DFT results

hybrid DFT (HSE06) gives GaAl3N2As2 in P3m1, trigonal a ΔEf of -0.43 eV/atom.
DFT (r2SCAN) gives Ca2Pd3Si in R-3m, rhombohedral (+2% biaxial strain parallel to (11-20), zero out-of-plane strain) (remark: without LO-TO splitting) a highest-frequency Γ mode without LO–TO splitting of 236 cm^-1.
hybrid DFT (HSE06) gives Nb2CSi in Pmm2, orthorhombic a volume per atom of 14.3 Å^3/atom.
DFT (r2SCAN) gives BaSr2MgTe4 in P2/m, monoclinic a theoretical electronic band gap of 1.96 eV.
DFT (r2SCAN) predicts that CrIr3 in Pm-3m has a length of lattice vector a of 3.806 Å, a mass per unit volume of 18.94 g/cc, a mean nearest-neighbour distance of 2.691 Å and an average nearest-neighbor distance around Ir (CN = 12) of 2.691 Å. In the lab, CrIr3 (Pm-3m) shows a = 3.801 Å (α', ordered Cu3Au type).
MACE-MPA-0 (machine-learned potential) gives ZnPtAl5 in P4/mmm, tetragonal a C44 of 9.66 GPa, a ν (Hill average) of 0.412, a longitudinal wave velocity of the polycrystalline aggregate of 4.582 km s⁻¹, a speed of sound (shear waves, polycrystal) of 1.771 km s⁻¹ and an elastic Debye temperature θD of 232.7 K.
DFT (r2SCAN) gives Zn4SeS2Te in Cm, monoclinic (under uniaxial strain of +3.6% in the [100] direction) a minimum optical phonon frequency ω_min at the Γ point (imaginary modes negative) of 54.21 cm^-1.
SCAN predicts that Cr2In in I4/mmm, tetragonal (remark: doubtful: it includes the strain energy of another functional's geometry) has a ΔEf of 0.24 eV/atom.
HISS predicts that WTiSi2 in Imm2 has a volume per atom of 14.3 Å^3/atom.
hybrid DFT (HSE06) gives Sr2H2BrI in P4mm, tetragonal a bulk modulus K of 19 GPa.
HSEsol+SOC gives lutetium orthoniobate in P2/c, monoclinic a theoretical electronic band gap of 4.92 eV.
DFT (r2SCAN) predicts that ZrTiNb4Mo6 in C2/m, monoclinic (remark: without LO-TO splitting) has a highest-frequency Γ mode without LO–TO splitting of 252 cm^-1.
HSE06+D3(BJ) predicts that AsPO2F6 in P-1 (at 4 GPa) has a theoretical electronic band gap of 7.54 eV.
DFT-PBEsol gives Pb3HgS2Se2 in R3m a theoretical direct gap Eg,dir of 0.404 eV.
hybrid DFT (HSE06) gives GaB3P2Sb2 in Cmm2, orthorhombic (remark: doubtful: it includes the strain energy of another functional's geometry) a ΔEf of 0.15 eV/atom.
DFT (r2SCAN) gives CuCd in Pnma, orthorhombic (remark: doubtful) a D(E) averaged from about 0.2 eV below to about 0.2 eV above EF of 0.269 states/eV per atom.
PET-OMat-S (machine-learned potential) gives SrAu4In in F-43m, cubic a volume per atom of 22.0 Å^3/atom.
LAK predicts that Au2Al2S2TeSe in P1, triclinic (remark: doubtful: it includes the strain energy of another functional's geometry) has a ΔEf of -0.68 eV/atom.
DFT (r2SCAN) predicts that LaAs2O4Br in P4/mmm, tetragonal has a volume per atom of 15.7 Å^3/atom.
r2SCAN+D3(BJ) gives ordered BCl0.5Br2.5 in Pm, monoclinic (at 4 GPa) a volume per atom of 23.4 Å^3/atom.
DFT-PBEsol predicts that chalcopyrite copper indium ditelluride has a minimum optical phonon frequency ω_min at the Γ point (imaginary modes negative) of 48.08 cm^-1, an isotropic average of the lattice thermal conductivity tensor at room temperature of 8.384 W/mK, a κL (⊥ c, 300 K) of 8.495 W/mK, a lattice thermal conductivity parallel to c (300 K) of 8.162 W/mK and a direction-averaged lattice contribution to the thermal conductivity at room temperature with every element isotopically pure of 8.510 W/mK. Experimentally, CuInTe2 (I-42d) has a thermal conductivity of 5.64 W/(m K) (polycrystal, 295 K, less the electrons' part, laser flash) and a thermal conductivity of 4.9 W/(m K) (chalcopyrite, 300 K).
hybrid DFT (HSE06) predicts that ScTaN2O in Fmm2, orthorhombic has a mass per unit volume of 7.067 g/cc, a mean nearest-neighbour distance of 1.992 Å, a length of lattice vector a of 7.619 Å, a cell parameter along the b axis of 7.727 Å, a lattice constant c of 8.618 Å and a mean bond length between the Sc site and its 8 nearest neighbours of 2.453 Å.
DFT-PBEsol predicts that Mg3BN3 in P63/mmc (remark: without LO-TO splitting) has a highest-frequency Γ mode without LO–TO splitting of 1811 cm^-1.
hybrid DFT (HSE06) predicts that NaPVO4 in I-4, tetragonal (at the lattice parameters of NaBVO4) (remark: doubtful: the run may have ended in a false, metastable or unconverged electronic or spin state) has a theoretical electronic band gap of 0.00 eV.
PET-OMat-S (machine-learned potential) gives BaPd2Al in Pmmn a Hill shear modulus of 17.50 GPa, a Young's modulus (Voigt–Reuss–Hill average) of 46.61 GPa, a ν (Hill average) of 0.332, a longitudinal wave velocity of the polycrystalline aggregate of 3.303 km s⁻¹, a speed of sound (shear waves, polycrystal) of 1.656 km s⁻¹ and an elastic Debye temperature θD of 190.3 K.
BEEF-vdW gives Rb2Ag2TiSe4 in C222, orthorhombic (remark: doubtful) an average electron effective mass of 1.80 m0.
DFT-PBEsol gives AgInGeSe4 in I-4, tetragonal (under uniaxial strain of +1.5% in the [001] direction) (remark: without LO-TO splitting) a highest-frequency Γ mode without LO–TO splitting of 270 cm^-1.
PBEsol+SOC predicts that MoCr7 in I4/mmm, tetragonal has a D(E) averaged from about 0.2 eV below to about 0.2 eV above EF of 0.748 states/eV per atom.
DFT (r2SCAN) predicts that Sc2HfAlC in P4/mmm, tetragonal has a theoretical electronic band gap of 0.00 eV.
PBEsol+D3(BJ) predicts that dialuminum triselenide in Cc, monoclinic (-1% isotropic strain within the (001) plane) has an E_strain of 1.440 meV per atom and a half-trace of the in-plane stress tensor (compression negative) of -0.979 GPa.
DFT (r2SCAN) gives HfPtCu2 in P4/mmm, tetragonal a D(E) averaged from about 0.2 eV below to about 0.2 eV above EF of 0.846 states/eV per atom and a ⟨vF⟩ of 3.443 10⁵ m/s.
HSEsol predicts that ZrAl2Ga in I4/mmm has a theoretical electronic band gap of 0.00 eV.